Calculated properties

PBE predicts that NbReS₄ [P6̄m2] (external pressure of 1 GPa) has a mean density of states in a window of roughly ±0.2 eV centred on E_F of 0.727 states/eV per atom.
r2SCAN predicts that CuAl [P-6m2] has a volume of 13.3 Å3/atom. Experimentally, CuAl (C2/m) has a volume of 14.03 Å³/atom (diffraction).
BLYP gives MgZn₅O₆ [P3m1] (remark: doubtful: it includes the strain energy of another functional's geometry) a formation energy per atom of -1.86 eV/atom.
rev-vdW-DF2 predicts that Ga2SbF [P-6m2] has a mean density of states in a window of roughly ±0.2 eV centred on E_F of 0.205 states/eV per atom.
TPSS predicts that Ga₂AlPAs₂ [I4̄m2] has a formation energy per atom of -0.41 eV/atom.
MACE-MPA-0 (machine-learned potential) gives SrZnAsI [Pmm2] (remark: doubtful: it relaxed to a cell whose proportions differ from the given one's by over 8%) a formation energy per atom of -0.77 eV/atom.
PBE predicts that TiGeO₄ [P4̄m2] (external pressure of 4 GPa) has a relative change in volume ΔV/V_0 of -3.523 %.
r2SCAN predicts that HfTi7Si7Ge [Pm] has an a of 6.588 Å, a lattice parameter b of 3.662 Å, a c lattice constant of 10.08 Å, a calculated density of 5.345 g/cm³, an average nearest-neighbor distance of 2.498 Å and a conventional unit-cell parameter β of 90.31 °.
PBE gives caesium hexafluorosilicate [Fm3̄m] (cell parameters taken from Rb₂SiF₆) a relative permittivity ε_r (electronic contribution, averaged over directions) of 2.126, a long-wavelength refractive index n_∞ averaged over polarisation directions of 1.458 and a birefringence n_∥ − n_⊥ relative to the optic axis of 0.000. As measured, unstrained Cs2SiF6 (Fm-3m) has a refractive index of 1.39 (at 589.3 nm).
PBE gives HfNbCN [R3m] ((0001) plane strained biaxially by +1.5%) a mean density of states in a window of roughly ±0.2 eV centred on E_F of 0.337 states/eV per atom and a mean Fermi speed of 6.637 10⁵ m/s.
HSE06@PBE predicts that InGa₃Al₃As₇ [Cm] has a theoretical minimum vertical band gap of 1.587 eV.
HSE06@PBE predicts that a sheet of antimony(III) sulfide has an IP of 5.60 eV.
MACE-MPA-0+D3(BJ) (machine-learned potential) predicts that TlNbC₂ [P6₃mc] has a volume of 16.0 Å3/atom.
SevenNet-l3i5 (machine-learned potential) predicts that HgZnTe₂ [P3m1] (remark: without LO-TO splitting) has an ω_max(Γ) of 149 1/cm.
PBE predicts that NaAuBr₃ [C2/m] has an average Na-site bond length (9 nearest neighbors) of 3.558 Å.
PBEsol predicts that CuZn [Pm3̄m] (cell parameters taken from AgZn) has an average nearest-neighbor distance of 2.701 Å and an average Cu-site bond length (8 nearest neighbors) of 2.701 Å.
B3LYP gives Sc2Ge2Te5 [P-3m1] (-1.5% uniaxial strain along [1-100]) a theoretical minimum vertical band gap of 1.501 eV.
PBEsol predicts that Heusler TiRu₂Al [Fm3̄m] has a volume of 13.7 Å3/atom.
r2SCAN predicts that InGaO₃ [R3̄c] (cell parameters taken from InAlO₃) has an average nearest-neighbor distance of 1.942 Å and an average Ga-site bond length (6 nearest neighbors) of 1.921 Å.
GW (G0W0@PBEsol) predicts that wurtzite aluminium antimonide [P6₃mc] ((0001) plane strained biaxially by -1.5%) has a theoretical electronic band gap of 1.54 eV. In the lab, unstrained AlSb (zincblende, F-43m) shows a band gap of 1.58 eV (300 K).
revPBE gives HgZnS2 [P3m1] a hole effective mass (harmonic mean over directions) of 0.256 m_e.
MACE-MPA-0 (machine-learned potential) gives Nb₆CN₂ [P3̄m1] ((0001) plane strained biaxially by -2%) a volume of 13.5 Å3/atom.
PBE+D3(BJ) gives Zn₂STe [P3m1] a volume of 23.6 Å3/atom.
PBE gives NbMo₃N₄ [C2/m] ((010) plane strained biaxially by +1%) a volume of 10.4 Å3/atom.